Task: estimate the PBE result for w-BN in P63mc (-1.5% biaxial strain in the (0001) plane) (remark: without LO-TO splitting).
Answer: maximum zone-center phonon frequency (no LO-TO splitting) 1129 cm⁻¹
As measured, unstrained BN (hexagonal, AA' stacking, P63/mmc) has a highest zone-centre phonon of 1367 cm⁻¹ (infrared spectroscopy).

Task: estimate the r2SCAN result for In₆P₂As₃Sb in P3m1.
Answer: volume 23.1 Å^3/atom

Q: What does PBE+SOC give for rock-salt SnTe ((110)-plane biaxial strain: +2%)?
A: The E_strain is 6.251 meV/atom and the average in-plane stress (σ_xx + σ_yy)/2 (tensile > 0) is 1.441 GPa.

Q: What does PBEsol+U give for TiO₂ in P4₂/nmc (under 4 GPa pressure)?
A: The electron effective mass m* is 0.83 m_0.
Measurements on TiO2 (anatase, I41/amd) at ambient pressure find an electron mass of 1 m_e (single crystal).

Task: estimate the LDA result for ordered TiSi₀.₅Ge₀.₅ in Pmma.
Answer: volume 16.5 Å^3/atom

Q: What does PBE give for a nanosheet of TiSnS₄?
A: The electron affinity is 6.34 eV.

Task: estimate the PBEsol result for Pb2ZrTiO6 in P4mm.
Answer: unit-cell edge length a 3.989 angstrom, c lattice constant 8.438 angstrom, calculated density 8.034 g/cm³, mean NN distance 2.062 angstrom, shortest Ti nearest-neighbour distance 1.769 angstrom and first-shell Ti bond distance (max.) 1.769 angstrom

Q: What does HSE06@PBE give for PbMg₄Se₅ in Imm2?
A: The calculated energy band gap is 2.05 eV.

Q: What does PBE give for La₂YLuO₆ in P3m1 (uniaxial strain ∥ [112̄0]: +1.5%)?
A: The average transverse strain is -0.647 %.

Q: What does r2SCAN give for Li7Mg in P-6m2 (+0.8% biaxial strain in the (0001) plane) (remark: doubtful: the k-mesh, or the interpolation on it, may be too coarse)?
A: The volume is 21.0 Å^3/atom.

Q: What does PET-OMat-S (machine-learned potential) give for FePt9 in P-6m2?
A: The polycrystalline shear modulus in the Voigt-Reuss-Hill approximation is 39.96 GPa, the Hill-averaged Young's modulus is 113.2 GPa, the elastic modulus C11 is 303.3 GPa, the elastic modulus C12 is 202.5 GPa, the elastic modulus C13 is 185.7 GPa and the elastic modulus C33 is 296.4 GPa.

Q: What does PBE give for Hf5CoSn3 in P63/mcm (remark: doubtful: it includes the strain energy of another functional's geometry)?
A: The ΔE_f is -0.39 eV/atom.